Calculated properties

Task: estimate the OFR2 result for the (1 1 0) VTiTa3C5 surface in I4mm (8.7 Å thick).
Answer: density of states N(E) averaged over approximately EF ± 0.2 eV 0.391 states/eV per atom

Q: What does HSEsol give for Pd2Ni in I4/mmm?
A: The net magnetic moment μ is 0.59 μB/atom.

Q: What does LDA give for a neutral I vacancy (V_I) (site 1 of 3) in ordered MgBr0.5I1.5 in Pm (supercell of 24 atoms)?
A: The total spin magnetic moment of the cell is 1 Bohr magnetons and the highest spin moment of any atom is 0.283 Bohr magnetons.

Q: What does PBEsol give for a neutral Rh-on-Al antisite (8-fold site) in RhAl3 in P42/mnm (32-atom cell, Rh-rich)?
A: The defect formation energy is -0.99 eV.

Q: What does PBEsol give for Cd substituting for Y in M'-YTaO4 in P2/c (1 in 4)?
A: The computed widest band gap in the vicinity of the Fermi level is 4.008 eV and the computed electronic gap between occupied and empty levels is 0.000 eV.
In experiments on YTaO4 (P2/c), the optical gap is 5.1 eV (at an unstated temperature, from absorption and luminescence, on a powder).

Task: estimate the HSE06 result for the (11-20) HgCd3S2Se2 surface in R3m (6.3 Å thick).
Answer: mean nearest-neighbour (NN) spacing 2.533 Å, film thickness t from the outermost nuclear positions 4.689 Å and min. internuclear distance 2.456 Å

Q: What does optB86b-vdW give for SnGeSi4 in I-4m2?
A: The computed Eg^dir is 0.301 eV.

Q: What does r2SCAN+D3(BJ) give for Cl incorporated on the S sublattice (Cl_S) (next to 3 Ti) in PtTiS4 in P-3m1 (1 of 16 replaced)?
A: The density of states N(E) averaged over approximately EF ± 0.4 eV is 0.314 states/eV per atom.

Q: What does PBEsol give for the (0 1 0) Zn2SrCs2S4 surface in C2/m (8.1 Å thick)?
A: The mean nearest-neighbour (NN) spacing is 2.554 Å, the film thickness t from the outermost nuclear positions is 6.335 Å and the min. internuclear distance is 2.142 Å.

Q: What does r2SCAN+rVV10 give for the (11-20) surface of Cr2RhN in R3m (4.0 Å film)?
A: The E_vac − EF is 4.29 eV.

Q: What does r2SCAN give for O incorporated on the N sublattice (O_N) (next to 6 Zr) in ordered Hf0.25Zr0.75N in P4/mmm (1 of 16 replaced)?
A: The unit cell dimension a is 3.232 Å, the c lattice constant is 9.149 Å, the ⟨dNN⟩ (dopant site, 6-fold coordination) is 2.353 Å and the relative change in mean atomic volume is 0.056 %.

Q: What does HSE06 give for a neutral Y self-interstitial (Y_i) in AgRuScY in P4mm (pure-element reservoirs, 32-atom supercell) (remark: doubtful: it includes the strain energy of another functional's geometry)?
A: The defect formation energy is 5.17 eV.

Q: What does r2SCAN give for the (1 1 0) V2Y2O7 surface in C2/m (10.7 Å thick)?
A: The mean nearest-neighbour (NN) spacing is 1.842 Å, the film thickness t from the outermost nuclear positions is 9.724 Å and the min. internuclear distance is 1.694 Å.

Task: estimate the HSE12 result for the (1 0 0) CsGeTaS5 surface in P-1 (13.2 Å thick).
Answer: VBM depth below vacuum 6.08 eV

Task: estimate the BEEF-vdW result for AgCo2S4 in I41/amd.
Answer: density of states N(E) averaged over approximately EF ± 0.4 eV 0.595 states/eV per atom

Q: What does HSE12 give for a neutral Y vacancy in YRu2GeP in I4mm (25-atom cell)?
A: The density of states N(E) averaged over approximately EF ± 0.4 eV is 0.289 states/eV per atom.

Q: What does r2SCAN give for a neutral Hf vacancy (V_Hf) in Al2Cu2Co2TiHf in P-4m2 (supercell of 32 atoms) (remark: doubtful)?
A: The spin polarisation in the vicinity of the Fermi level is -5.62 % and the highest spin moment of any atom is 1.401 Bohr magnetons.

Task: estimate the optB88-vdW result for the (1 1 1) facet of ceria (CeO2) (12.5 Å thick) (remark: doubtful: it includes the strain energy of another functional's geometry).
Answer: surface formation energy 0.86 J m⁻²
Measurements on CeO2 (Fm-3m) find a mean surface energy of 0.86 J/m² (surface enthalpy, hydrated surface, averaged over facets, calorimetry on nanoparticles).

Task: estimate the PBEsol result for the (1 1 0) InTlF3 surface in C2/m (4.2 Å thick).
Answer: VBM depth below vacuum 6.44 eV

Task: estimate the HSE06 result for the (0 1 0) Cu5Sc6Mg surface in Cmmm (13.8 Å thick).
Answer: computed band gap 0.00 eV

Task: estimate the PBEsol+SOC result for Mn substituting for Mg in MgCN2 in R-3m (1 in 8).
Answer: total spin magnetic moment of the cell 5.001 Bohr magnetons, highest spin moment of any atom 4.349 Bohr magnetons and largest absolute orbital contribution to an atom's magnetic moment 0.000 Bohr magnetons

Task: estimate the PBEsol result for a neutral Nb vacancy (site 4 of 6) in Nb14RuPt in Cmmm (32-atom cell, from the pure elements).
Answer: defect formation energy 2.82 eV

Q: What does r2SCAN give for a neutral Ni vacancy (V_Ni) in NiPdCo2 in P-6m2 (supercell of 36 atoms)?
A: The mean radial displacement of the defect's first coordination shell (positive outward) is -0.016 Å and the largest host-atom relaxation distance is 0.037 Å.

Q: What does LAK give for Au substituting for Ge in rutile GeO2 in P42/mnm (1 in 16)?
A: The total spin magnetic moment of the cell is 1 Bohr magnetons and the highest spin moment of any atom is 0.469 Bohr magnetons.

Task: estimate the r2SCAN result for a neutral Ge-on-Ti antisite (14-fold site) in Ti5Ge3 in Fmmm (32-atom cell, Ti-rich).
Answer: defect formation energy 4.12 eV

Task: estimate the WC result for Au incorporated on the Ni sublattice (Au_Ni) (6-fold site) in AlNiHf in P-62m (1 of 9 replaced).
Answer: density of states N(E) averaged over approximately EF ± 0.4 eV 0.462 states/eV per atom

Task: estimate the PET-OMat-S (machine-learned potential) result for FeCo3Rh4As8 in Cm.
Answer: formation energy per atom -0.33 eV per atom

Task: estimate the HSE06+D3 result for a two-dimensional crystal of ordered W0.5Mo0.5S2 in Pc (2-layer).
Answer: cleavage energy Ecl 0.37 J m⁻²

Q: What does r2SCAN-L give for Al3FeSc4 in P4/mmm?
A: The density of states N(E) averaged over approximately EF ± 0.4 eV is 0.413 states/eV per atom.

Q: What does PET-MAD-S 1.6 (machine-learned potential) give for Ag3Au2Pd2 in C2/m?
A: The formation energy per atom is -0.08 eV per atom.

Task: estimate the r2SCAN result for Mo incorporated on the vanadium sublattice (Mo_V) in VNbCSn in P-3m1 (1 of 8 replaced).
Answer: density of states N(E) averaged over approximately EF ± 0.4 eV 0.599 states/eV per atom

Task: estimate the PBEsol result for the (10-10) δ-Al3Pd2 surface (7.3 Å thick).
Answer: density of states N(E) averaged over approximately EF ± 0.2 eV 0.346 states/eV per atom